According to DFT (r2SCAN), TaSn$_{2}$ in No. 70 has an atomic volume of 22 Å³/atom. Experiment gives TaSn2 (Fddd) a volume of 22.04 Å³/atom (diffraction).
According to DFT (r2SCAN), CsCl-type AgCd(211) surface (remark: perhaps lowered by a distortion) has a specific surface energy of 0.8 J/m^2.
At the VASP (PBEsol with hybrid band edges) level, 4H-SiC, doped with 10^20 cm⁻³ Al, grown at 2100 °C with anion share 1 shows a log₁₀ of the hole density in cm⁻³ of 17.60, an acceptor ionisation energy of 0.354 eV, a log10 of the solubility limit in cm⁻³ of 20.24 and a dopant supersaturation of -0.183 eV.
According to DFT (r2SCAN), BaRh(010) surface in No. 63 has a WF of 2.1 eV.
According to DFT (r2SCAN), TiNbB$_{2}$S$_{2}$ in No. 156 has an atomic volume of 14 Å³/atom.
At the DFT-PBEsol level, YbHCl in No. 129 shows a f → unoccupied band transition energy within Hubbard-I of 1.8 eV.
At the r2SCAN+rVV10 level, LiIO$_{3}$(0001) surface in No. 148 shows a VBM depth below vacuum (semi-local functional) of 4.88 eV and an electron affinity χ from a semilocal functional of 1.17 eV.
At the DFT-PBE level, H–Si(O)–O–Si–SH dimers shows an energy cost of strain and steric crowding of 0.78 eV per dimer and an ionisation potential of 4.96 eV.
According to our DFT code (PBEsol), Si: the Si(001) surface with 1 Cl, 1 Ge and 3 H added, structure 4dd133 has an energy relative to the starting structure of -3.60 eV.
According to DFT (r2SCAN), SrAuPb in No. 216 has a magnetic moment of 0.0 μB/atom.
According to our DFT code (r2SCAN), Cu$_{2}$O (dopant: Li, doping density: 10^16.1/cm³, growth: 890 °C at anion share 1) has an acceptor ionisation energy of 0.145 eV and a log10 of the number of compensating elementary charges per cm³ of 16.17.
According to DFT-PBE, CsNi$_{2}$Cu$_{2}$Se$_{2}$ in No. 65 has a formation enthalpy of -0.4 eV/atom.
According to r2SCAN+rVV10, ZrVGe in No. 139 has an atomic volume of 17 Å³/atom.
At the DFT code (PBE) level, the Cu$_{3}$Sn layer on the (111) face of copper held at 100 °C shows a d-band center relative to the Fermi level of -2.93 eV, a minimum energy change for swapping with a second-layer atom of 1.39 eV, an E$_{ads}$,CO of -0.102 eV, a C-O stretch freq. (CO, top site) of 2052 cm-1 and a coverage of CO of 0.00 ML.
According to DFT (r2SCAN), SrPt3 in R-3m has a computed band-gap energy of 0.0 eV.
According to band alignment in G0W0 (on r2SCAN's bands), LiZnPS$_{4}$(100) surface in No. 82 has a G0W0 ionization potential of the most stable surface of 7.82 eV and an electron affinity χ at the G_0W_0 level of 3.26 eV.
According to r2SCAN+rVV10, NaAg$_{2}$TaSe$_{4}$ in No. 121 has a D$_{calc}$ of 6.18 g/cm^3, a decomposition energy (negative if stable) of 3 meV per atom and a cohesive energy E$_{c}$ of 4.00 eV/atom.
At the HSE (33% exact exchange) defect energies in mass-action equations level, ZnO doped to 10^16.5 cm⁻³ with sodium, grown at 1100 °C in 10^0 bar of hydrogen with the anion chemical potential a fraction 1 of the way from the anion-poor to the anion-rich limit, and subsequently annealed at 900 °C (remark: hydrogen from H2 or its compound with the anion, whichever gives it the lower chemical potential) shows a Fermi level E$_{F}$ at T = 300 K of 0.447 eV, a log10 of the solubility limit in cm⁻³ of 18.12 and a dopant supersaturation of -0.752 eV.
According to DFT (r2SCAN), Er$_{2}$NiSn$_{6}$ in No. 38 has a formation enthalpy of -0.4 eV/atom.
At the r2SCAN+rVV10 level, Ta$_{2}$SiO$_{7}$(20-1) surface in No. 5 (atoms: as cut) shows a VBM depth below vacuum (semi-local functional) of 7.20 eV and an electron affinity χ from a semilocal functional of 3.66 eV.
According to r2SCAN+U, Bi2CuFeO6 in R3 has a maximum local moment m$_{max}$ of 3.78 μ_B, a magnetization of 0.29 T and an energy of the lowest non-ferromagnetic order relative to the ferromagnetic state of 100 meV per magnetic atom.
According to DFT (r2SCAN), Ni$_{2}$ZrSn in No. 225 has a D$_{calc}$ of 8.85 g/cm^3, a decomposition energy (negative if stable) of 76 meV per atom, a cohesive energy E$_{c}$ of 5.06 eV/atom and a N(E$_{F}$) of 0.51 per eV per atom. Experiment gives Ni2ZrSn (Fm-3m) a density of 8.82 g/cm³ (MnCu2Al type (Heusler), X-ray density, X-ray powder diffraction).
According to DFT-PBE, KW4P5 in P63/mmc has an atomic volume of 17 Å³/atom.
According to DFT (r2SCAN), Lu$_{3}$Cu$_{4}$Sn$_{4}$(20-1) surface in No. 12 (remark: on (20−1), with the saddle 0.07 eV below the gas) has a r2SCAN NH$_{3}$(g) dissociative chemisorption barrier of 0.00 eV.